Within HSEsol, triclinic GeHg<sub>4</sub>Mg<sub>11</sub>Te<sub>16</sub> (P1, No. 1) is found to have a calculated band gap in the presence of spin-orbit coupling of 1.52 eV, a D<sub>calc</sub> of 5.01 g cm⁻³ and a formation energy ΔE<sub>cp</sub> relative to the most competing phases of 43 meV atom⁻¹.

trigonal Hf<sub>2</sub>Na<sub>2</sub>O<sub>9</sub>Ti<sub>2</sub> (P-3c1, No. 165) was studied in DFT (r2SCAN), where its cell volume per atom equals 12 Å³ per atom.

Within r2SCAN+rVV10, the neutral point defect V<sub>S</sub> in trigonal GeLi<sub>5</sub>S<sub>2</sub> (P-3m1, No. 164) (S-rich) is found to have a defect formation energy of 5.2 eV.

monoclinic ClGaMgS<sub>3</sub>Zn (P2/c, No. 13) was studied in hybrid DFT (HSE06), where its cell volume per atom equals 22 Å³ per atom.

Within HSE06 with spin-orbit coupling where it matters, at 300 K, orthorhombic ordered Mg<sub>0.8</sub>Zn<sub>0.2</sub>O (Cmc2<sub>1</sub>, No. 36) is found to have an n-type DOS effective mass m<sub>d</sub>* at the HSE06 level of 0.36 mₑ.

the (106) tetragonal Be<sub>2</sub>Cd<sub>3</sub>S<sub>6</sub>Zn surface (I-42d, No. 122) was studied in r2SCAN+rVV10, where its surface energy σ equals 0.7 J m⁻².

Within DFT (r2SCAN), orthorhombic Cu<sub>3</sub>K<sub>2</sub>Ni<sub>6</sub>O<sub>18</sub> (Cmcm, No. 63) is found to have a D<sub>calc</sub> of 3.77 g cm⁻³, a formation energy ΔE<sub>cp</sub> relative to the most competing phases of 53 meV atom⁻¹ and a cohesive energy E<sub>c</sub> of 4.10 eV/atom.

When BiAsO4 (I41/a) is measured, the volume is 12.58 Å³/atom (diffraction). BiAsO4 (I41/a) was studied in DFT (r2SCAN), where its cell volume per atom equals 13 Å³ per atom.

tetragonal ordered Ge<sub>0.1</sub>Si<sub>0.9</sub> (I-4, No. 82) (start: r²SCAN) was studied in G₀W₀@r2SCAN, where its G0W0-corrected r2SCAN minimum direct band gap equals 1.96 eV and its E<sub>g</sub>,dir − E<sub>g</sub> (G0W0 on r2SCAN) equals 0.70 eV.

tetragonal LaOSbZn (P4/nmm, No. 129) was studied in hybrid DFT (HSE06), where its E<sub>f</sub> equals -1.9 eV/atom.

trigonal Ga<sub>2</sub>O<sub>9</sub>V<sub>4</sub> (P-3c1, No. 165) was studied in hybrid DFT (HSE06), where its calculated E<sub>g</sub> (direct) equals 2.43 eV.

monoclinic Br<sub>12</sub>Sc<sub>2</sub>Sn<sub>3</sub> (P2<sub>1</sub>/m, No. 11) was studied in hybrid DFT (HSE06), where its calculated E<sub>g</sub> (direct) equals 3.40 eV and its calculated band gap in the presence of spin-orbit coupling equals 3.32 eV.